DFT results

At the r²SCAN level, MnP-type PtSi (cell setting with b < a < c) (remark: the lattice has imaginary phonons at 295 K in one or more functionals) shows an a-axis lattice constant of 5.615 angstrom, a cell length b of 3.611 angstrom and a unit-cell parameter c of 5.951 angstrom. Experiment gives PtSi (Pnma) a = 5.595, b = 3.603, c = 5.932 Å (diffraction, on the paper's own axes).

At the ωB97M-V//ωB97X-D3(BJ) level, the gas-phase dissociation Ta(NtBu)(NMe2)3 → Ta(NMe2)3 + NtBu (remark: not checked against measurements) shows a bond dissociation energy at 0 K of 6.14 eV.

At the r²SCAN on r²SCAN+rVV10 geometries level, a freestanding HfO2 membrane with (101) faces and 8 cation layers, derived from the tetragonal P42/nmc polymorph (indexed to lattice parameters 3.6, 3.6 and 5.2 Å, clean slab with relaxed in-plane lattice vectors, areas of the bulk-truncated slab) (remark: not checked against measurements) shows a total energy of the corresponding bulk phase relative to the bulk m-phase (P21/c) of 147.5 meV per cation.

At the r²SCAN ΔSCF on r²SCAN+rVV10 geometries level, a surface Cu atom (bonded to O; 1.2 Å below the surface's top heavy atom; one of 4 alike) of bare, unpassivated (111) Cu2O (remark: its lab check passed, but had no case like this; another termination may be more stable; the surface is metastable, as it has a lower form; less sure for a transition metal in a compound) shows a XPS chemical shift of Cu 2p3/2 from the substrate component of 0.15 eV, an initial-state part of BE(Cu 2p3/2) − BE(substrate Cu 2p3/2) of -0.52 eV and a final-state contribution to the Cu 2p3/2 core-level shift relative to the substrate peak of 0.67 eV.

At the PBEsol on r²SCAN+rVV10 geometries level, an O vacancy at the 180° domain wall on (010) in polar orthorhombic (Pca2₁) Hf0.5Zr0.5O2 (with the tetragonal pattern reversed and the polar layers in register, which is locally Pbca, cations ordered in planes that alternate along c, at +1% biaxial strain across the polar axis, charge +2, defect at (0.25, 0.25, 0.25) of the non-polar parent's cell, 4-fold O site, one defect per 53 Å² of wall) (remark: not checked against measurements; uncorrected for its images' field, which can attract the wall) shows a defect–domain-wall binding energy (positive = attractive) of 0.001 eV and a defect energy offset between the two domains, magnitude of 0.073 eV.

At the HSE06 on r²SCAN geometries level, a Ga atom (bonded to 4 O; 3.74 Å from the defect) at interstitial H (charge -1; as H on metal; nearest metals Zn at 1.6 Å, In at 1.8 Å, In at 3.2 Å, In at 3.4 Å and Ga at 3.5 Å) in amorphous In-Ga-Zn oxide (In:Ga:Zn = 2:1:1) (remark: such values missed their lab check; a learned potential made the glass; usually not the lowest form at this charge; includes a lasting rearrangement of the glass) shows a gallium-71 quadrupolar coupling C_Q of -16.3 MHz.

According to PBEsol, tetragonal (P42/nmc) HfO2 with Si on 6.25% of the cation sites (clamped to the polar phase's (111) plane at +3% biaxial strain, in its own lowest orientation, one quasi-random Hf30Si2O64 cell) (remark: not checked against measurements; the tetragonal cell is distorted, and is tetragonal only on average) has a minimum pseudocubic lattice parameter of 5.041 angstrom, a second-longest pseudocubic lattice parameter of 5.138 angstrom and a length of the longest pseudocubic cell edge of 5.205 angstrom.

At the HSE06 on r²SCAN+rVV10 geometries level, 3R-stacked bilayer WSe2 (AbA BcB) (P⊥ = 2 GPa, sites bottom → top, anions uppercase) (remark: not checked against measurements) shows a calculated energy gap of 1.7 eV.

At the rev-vdW-DF2 with HSE06 band edges level, Mn on Sn's site in α-SnO in P4/nmm (with the pure elements as reservoirs) (remark: an unsure finite-size correction; not checked against measurements) shows a defect formation energy E^f for a mid-gap Fermi level of 0.43 eV and a stable charge state q at midgap EF of 1 e.

According to r²SCAN+rVV10, single Na atom on unsupported graphene with a six-carbon hole (one ring) functionalized with F, one per rim atom on all 6 rim atoms (remark: this method missed its lab check) has an adsorption energy at the most stable site, relative to the isolated atom (positive = bound) of 1.72 eV, an ETS − E_free atom for penetration through the sheet of -1.46 eV, a formation energy at the most stable site, referenced to bulk Na of -0.58 eV, an ETS for penetration vs. bulk Na of -0.33 eV, an energy relative to an adatom on the pristine sheet at its deepest site of -0.79 eV and a ΔETS for passing through the sheet (ref. adatom on pristine sheet) of -0.54 eV.

At the ωB97M-V/SMD//B3LYP-D4 level, the second transition state in the aqueous cleavage of the Si-N bond of Si(NH2)2F-NHSiH3 (a cluster model of silicon nitride) by F⁻ (3 further explicit waters, etchant at 1 mol/L, associative path; at this point: 2 H transfers) shows a Wiberg bond index of the Si–N bond to the leaving group of 0.74, an intrinsic atomic orbital partial charge on the central silicon atom of 1.81 e and a q_IAO(leaving N) of -1.18 e.

According to HSE06-D3(BJ)//r²SCAN+rVV10, the reaction Cl* + H* → HCl(g) (recombinative desorption) at neighbouring atoms of two dimers in one row (Ge-Cl and Ge-H) on otherwise clean Ge(001)-2×1, strained by −3.0% in its plane (2.41 nm² cell) (remark: r2SCAN+rVV10 missed its lab check on barriers; a state with two lone dangling bonds may have a lower, spin-polarized form) has an activation energy Ea of 1.27 eV, a reverse barrier from the adsorbed products of 0.02 eV and an energetic span of the reaction path, desorption included (largest rise from any state to a later one) of 1.67 eV.

According to r²SCAN+rVV10, the midpoint geometry between the AbA-BcB and AbA-CaC stacking orders of R-type bilayer WS2 (under +4% biaxial strain, stacking listed bottom to top, anions in uppercase) (remark: not checked against measurements) has an energy relative to AbA BcB stacking of 16.09 meV per unit cell and an interlayer distance between facing atomic planes of 3.195 angstrom.

At the r²SCAN level, Ni on Si's site paired with one Si vacancy in Ni2Si in Pnma (remark: this method missed its lab check on diffusion in compounds; a lower path may exist; uses lower magnetic states in which it wasn't relaxed) shows an energy barrier for migration in the a direction, Em of 2.28 eV, a diffusion activation energy Q along the a axis, defect formation plus migration, stoichiometric composition at 300 °C of 4.16 eV, a migration barrier along c of 2.40 eV and a defect formation energy plus migration barrier along the c axis, stoichiometric crystal at 300 °C of 4.28 eV.

According to binary-encounter-Bethe (BEB) theory on Hartree-Fock orbitals with an ωB97M-V threshold, gaseous WO2(NH2)2 (name: diamidodioxotungsten) (remark: not checked against measurements; Hartree-Fock's electronic state may differ from DFT's) has an electron collisional ionisation rate coefficient in a Maxwellian plasma with kT_e = 2 eV of 1.5e-16 m³/s, an electron collisional ionisation rate coefficient in a Maxwellian plasma with kT_e = 3 eV of 1.4e-15 m³/s, an electron collisional ionisation rate coefficient in a Maxwellian plasma with kT_e = 5 eV of 1.1e-14 m³/s and an electron collisional ionisation rate coefficient in a Maxwellian plasma with kT_e = 10 eV of 6.5e-14 m³/s.

According to r²SCAN with HSE06 band edges, a substitutional sulfur impurity at the germanium site (S_Ge) in GeSi3 in P-4m2, No. 115 (ordered alloy, under the most favorable growth conditions for the defect, Δμ_S = -1.14 eV and Δμ_Ge = 0 eV relative to the elemental phases) (remark: not checked against measurements) has a ΔEf(q = +2) with the Fermi energy at the VBM of 1.56 eV, a ΔEf(q = +1) with the Fermi energy at the VBM of 1.92 eV, a ΔEf(q = 0) with the Fermi energy at the VBM of 2.76 eV and a defect formation energy E^f for a mid-gap Fermi level of 2.38 eV.

At the ωB97M-V/C-PCM//B3LYP-D4 level, the aqueous cleavage of the Si-O bond of Si(OH)2-O in the ring Si(OH)2O(Si(OH)2O)3 (a cluster model of SiO2) by HF (3 added explicit waters, c(etchant) = 1 mol/L, along the associative path) (remark: this method missed its lab check) shows a ΔG‡(25 °C, largest rise from reactants or any earlier minimum) of 63.4 kJ mol⁻¹ and a log₁₀(k_TST/s⁻¹) per bond (25 °C, [etchant] = 1 M) of 1.7.

At the a collision-limit estimate on ωB97M(2)//PBE0-D3(BJ) with Lindemann falloff level, the gas-phase reaction Mo(CH2CHCH2)Cp(CO)2 → Mo(CH2CHCH2)(CO)2 + Cp (remark: not checked against measurements; far from the other functionals; a ground state's spin is unsure) shows a log10 of the upper limit to the rate constant in s⁻¹ at 300 °C in 100 Pa of N2 of -25.6.

According to ωB97M-V//ωB97X-D3(BJ), removal of one neutral hydrogen atom from CF3OCH3⁺ in vacuum to leave CF3OCH2⁺ (parent molecule: methyl trifluoromethyl ether) (remark: not checked against measurements) has a dissociation energy at 0 K of 0.96 eV.

At the ωB97X-D3(BJ) level, gaseous SiHClI2⁻ (doublet, anion of: chlorodiiodosilane) shows a Si partial atomic charge (Hirshfeld) of 0.07 e, a H partial atomic charge (Hirshfeld) of -0.10 e, a Cl partial atomic charge (Hirshfeld) of -0.23 e, a Hirshfeld charge per I atom of -0.37 e, a Hirshfeld spin density on Si of 0.44 and a Hirshfeld spin density on H of 0.02.

According to ωB97M-V/SMD//B3LYP-D4, the second transition state in the aqueous cleavage of the Si-O bond of Si(NH2)2(OH)-OSiH3 (a cluster model of silicon oxynitride) by HF with H3O⁺ (3 further explicit waters, etchant at 1 mol/L, its parts already together, associative path; at this point: 2 H transfers) has a Wiberg bond index of the Si–O bond to the leaving group of 0.69, an intrinsic atomic orbital partial charge on the central silicon atom of 1.86 e and a q_IAO(leaving O) of -1.02 e.

At the PBEsol level, AlN in P6_3mc, No. 186 (wurtzite-type, sheared along [11-2-3] on (11-22) with the remaining stresses relaxed to zero) (remark: not checked against measurements) shows an engineering shear strain at peak shear stress of 14 %.

At the DD-PBE0 on r²SCAN geometries level, an excess Ca atom dissolved in methylated organosilicate (SiCOH), one –CH3 per Si (q = +2, midgap Fermi level, mean over the most stable site in each supercell) (remark: not checked against measurements; the glass is a bond-switching model) shows an E_sol (ref. free Ca atom) of -3.40 eV.

At the r²SCAN+rVV10 with HSE06 band edges level, tantalum at an interstitial site (Ta_i) in ZnTe in F-43m, No. 216 (remark: a lower state may be missing; such peaks were too low in GaN) shows an emission peak energy for radiative hole capture in charge state +1 of 1.03 eV.